DFT results

[M11] KBC in P63/mmc: computed bandgap energy = 4.95 eV
[PBEsol] monoclinic YGaCu₂Te₄ in P2/m, monoclinic: computed bandgap energy = 0.00 eV
[HSE06] monoclinic CaO₂ (calcium peroxide) in C2/c, monoclinic, +3% uniaxial strain along [010], other dimensions held: computed bandgap energy = 5.26 eV
[TM] zinc-blende indium phosphide, +3.6% shear strain between [001] and [110]: computed bandgap energy = 0.72 eV; vs measured: unstrained InP (F-43m): band gap 1.34 eV (298 K)
[r2SCAN] trigonal AlBN₂ in P3m1, trigonal: computed bandgap energy = 4.88 eV
[RS-DDH] K2TeCl4 in I4/mmm: computed bandgap energy = 4.38 eV
[HSE12] rhombohedral Sn₄CdSeTe₄ in R3m, rhombohedral: computed bandgap energy = 0.45 eV
[r2SCAN] trigonal Hf₄S₃Se₃Te₂ in P3m1, trigonal: computed bandgap energy = 0.00 eV
[HSE06] V5Cu in Cmmm: computed bandgap energy = 0.00 eV
[HISS] Ti3WNi2 in P4/mmm: computed bandgap energy = 0.00 eV
[SOGGA11] Fe6PbSi in P4/mmm: computed bandgap energy = 0.00 eV
[HSE06] AgAlO2 in Pna21, -3.6% biaxial strain in the (001) plane: computed bandgap energy = 2.49 eV; vs measured: unstrained AgAlO2 (Pna21): band gap 2.95 eV (powder)
[HSE06] trigonal ZnTe (zinc telluride) in P3m1, trigonal: computed bandgap energy = 2.18 eV; vs measured: ZnTe (cubic, F-43m): band gap 2.25 eV (300 K)
[HSE06] monoclinic InAlPSb in Cm, monoclinic: computed bandgap energy = 1.25 eV
[MN15] orthorhombic CdSO₄ (cadmium sulfate) in Cmcm, orthorhombic, on the lattice of CaSO4: computed bandgap energy = 7.13 eV
[HSE06] monoclinic Ba₃SrSn₂S₈ in C2, monoclinic: computed bandgap energy = 3.60 eV